{"formula": "Ho5Al4", "sg": "P63/mcm", "xc": "the Hubbard-I limit (on PBEsol, with multiplets scaled to measurement)", "valence of the f ion in the Hubbard-I limit": 3, "valence-band-to-f charge-transfer energy in the Hubbard-I approximation [eV]": 2.4}